DFT results

Calculations on the Cs-Rb-Bi compound Cs2RbBi (P6_3/mmc, No. 194) with r2SCAN+rVV10 yield a volume of 53.9 Å³ per atom.
With GGA-PBEsol, we obtain for Mg12Se2S21 (P3) a volume of 19.0 Å³ per atom.
Calculations on CmVO4 (P2_1/c, No. 14) with r²SCAN yield a volume of 13.2 Å³ per atom.
Calculations on potassium vanadium tungsten oxide (KVWO6) (Pna2_1, No. 33) with r²SCAN yield a volume of 15.0 Å³ per atom.
Calculations on FeF3 (iron trifluoride) (Pm-3m, No. 221) with r2SCAN+U yield a volume of 14.3 Å³ per atom. Experimentally, FeF3 (R-3c) has a volume of 12.98 Å³/atom (diffraction).
Calculations on yttrium indium selenide (Y3InSe6) (Cmc2_1, No. 36) with r2SCAN+rVV10 yield a volume of 26.6 Å³ per atom.
With r²SCAN, we obtain for tetragonal zircon bismuth orthovanadate a volume of 14.3 Å³ per atom. As measured, BiVO4 (I41/amd) has a volume of 14.63 Å³/atom (diffraction).
Calculations on SnZnCu2Te2Se2 (C2, No. 5) with r2SCAN+rVV10 yield a volume of 25.4 Å³ per atom.